crystal  space group  case  method  remark  result  experimental value
Al5GaP2Sb4  Cm, no. 8  +4.5% [010] uniaxial strain  PBEsol  doubtful: the gap is so narrow that the bands may be inverted  m_h* (harmonic average over directions) 0.208 m₀  -
SSn  -  2D sheet  GLLB-SC  -  computed smallest direct gap 2.752 eV  -
CuAlMo2O8  P2  -  PET-MAD-S 1.6 (machine-learned potential)  -  cell volume per atom 10.3 Å³/atom  -
As4Ge3  P6_3/m, no. 176  -  PBE  doubtful: it includes the strain energy of another functional's geometry  enthalpy of formation 0.20 eV/atom  -
ZnIn2S4  -  sheet, +3% uniaxial strain along a shortest lattice vector, other dimensions held  PET-OMat-S (machine-learned potential)  -  energy difference ΔE with respect to the unstrained lattice 5.398 meV atom⁻¹; uniaxial stress (tension positive) 3.051 N/m  -
HfO4Ti  P-4m2, no. 115  pressure: 6 GPa  GLLB-SC  doubtful  electron effective mass m* 1.52 m₀  -
cubic NiO6Sr2W  -  (111) biaxial strain, ε_∥ = -2.4%, ε_⊥ = 0  MACE-MPA-0 (machine-learned potential)  -  energy difference ΔE with respect to the unstrained lattice 17.59 meV atom⁻¹; average in-plane normal stress (+ tensile, − compressive) -9.837 GPa  -
ZrAl5C6  C2/m  +4.5% shear strain between [010] and [001]  r2SCAN  -  mean distance to the closest neighbouring atom 2.121 Å; d_min(C–first shell) 2.083 Å; longest C bond length in the first coordination shell 2.249 Å  -
C2SiTi  P6_3mc, no. 186  -1.5% [0001] uniaxial strain  PBE  -  mean strain normal to the load axis 0.333 %  -
FeCoNi  Imm2  -  SevenNet-l3i5 (machine-learned potential)  -  shear modulus (VRH average) 67.16 GPa; E_VRH 182.8 GPa; Poisson's ratio (Hill) 0.361; longitudinal wave speed c_L in a polycrystal 5.931 km/s; transverse wave speed c_T in a polycrystalline solid 2.766 km/s; θ_D^el 417.7 K  FeCoNi (Fm-3m): shear modulus = 60 GPa (polycrystal), Poisson's ratio = 0.35 (polycrystal); FeCoNi (fcc, Fm-3m): Young's modulus = 162.3 GPa (tensile test)
GeN4Si2  P1, no. 1  +1% [010] uniaxial strain  r2SCAN  -  energy difference ΔE with respect to the unstrained lattice 1.075 meV atom⁻¹; applied uniaxial stress (σ > 0 for tension) 3.128 GPa  -
Fe2GeS4  Fd-3m  -0.8% biaxial strain in the (001) plane  PBEsol  -  electronic DOS in a window of about ±0.4 eV centered on the Fermi energy 0.559 states/eV per atom; energy difference ΔE with respect to the unstrained lattice 1.146 meV atom⁻¹; average in-plane normal stress (+ tensile, − compressive) -1.351 GPa  -
C4Si  R3m, no. 160  under biaxial strain of +2% in the (0001) plane  PBE  -  lattice parameter along the a axis 2.832 Å; unit-cell edge length c 34.06 Å; density ρ 3.206 g/cc; mean distance to the closest neighbouring atom 1.626 Å; d_min(C–first shell) 1.524 Å; longest C bond length in the first coordination shell 1.862 Å  -
CNa2SV  P-6m2, no. 187  -  RPBE  -  magnetization M 0.27 μ_B/atom  -
CaH4Mg  P2_1/m, no. 11  under biaxial strain of -1.5% in the (010) plane  PET-OMat-S (machine-learned potential)  -  cell volume per atom 10.5 Å³/atom  -
FeMnPt2  I-4m2, no. 119  -1.5% [001] uniaxial strain  MACE-MPA-0 (machine-learned potential)  -  energy difference ΔE with respect to the unstrained lattice 1.668 meV atom⁻¹; applied uniaxial stress (σ > 0 for tension) -2.453 GPa  -
Li2NiO2  Immm  -  rev-vdW-DF2  -  θ_D^el 578.1 K  -
FeCoNi2  F-43m  -  revPBE  -  electronic DOS in a window of about ±0.2 eV centered on the Fermi energy 1.125 states/eV per atom; average electron speed at the Fermi level 2.235 10⁵ m/s; spin polarization near E_F -71.02 %; highest spin magnetic moment among all atomic sites 2.772 μB  -
CaMg2Bi2  P-3m1  +1% biaxial strain in the (0001) plane, other dimensions held  PBEsol  without LO-TO splitting  highest-frequency Γ mode without LO–TO splitting 229 cm-1  -
YSc2Ga2N5  Imm2  +0.8% uniaxial strain along [001]  LDA  -  electron effective mass m* 0.29 m₀  -
Br6GeK2  P4/mnc, no. 128  -  r2SCAN  doubtful  m_h* (harmonic average over directions) 1.205 m₀  -
BiBrTe  Pnma, no. 62  -  PBEsol+D3  -  electron effective mass m* 0.25 m₀  BiBrTe (P3m1): electron mass = 0.16 m_e (in the basal plane, Shubnikov-de Haas oscillations)
Ca3Fe2MnO8  P2_1, no. 4  -  PBE+U  -  enthalpy of formation -2.49 eV/atom  -
W3CrN4  C2/m  at 10 GPa  PBEsol  -  electronic DOS in a window of about ±0.4 eV centered on the Fermi energy 0.487 states/eV per atom; highest spin magnetic moment among all atomic sites 0.855 μB  -
CuBiAsCl  P3m1  -  r2SCAN+D3(BJ)  -  computed smallest direct gap 0.975 eV  -
Ag3In3BiSb  Pm  -  PET-MAD-S 1.6 (machine-learned potential)  without LO-TO splitting  highest-frequency Γ mode without LO–TO splitting 165 cm-1  -
trigonal Cr2K3NaO8  -  pressure: 1.5 GPa  PBEsol  -  computed smallest direct gap 3.004 eV  -
BiVO4  P-4m2  at 5 GPa  PBE  -  volume change -4.617 %  -
BCoNi  Fmmm, no. 69  -  SevenNet-0 (machine-learned potential)  without LO-TO splitting  highest-frequency Γ mode without LO–TO splitting 501 cm-1  -
IrRuSi4  R-3m, no. 166  -  PBEsol  -  cell volume per atom 15.0 Å³/atom  -
S3Sb2  R-3m, no. 166  -  HSEsol  -  computed band-gap energy 0.49 eV  S3Sb2 (orthorhombic stibnite, Pnma): band gap = 1.7 eV (single crystal, optical absorption)
MoSi2-type CuHf2  -  under biaxial strain of -0.8% in the (001) plane  SevenNet-l3i5 (machine-learned potential)  -  energy difference ΔE with respect to the unstrained lattice 0.937 meV atom⁻¹; average in-plane normal stress (+ tensile, − compressive) -1.012 GPa  -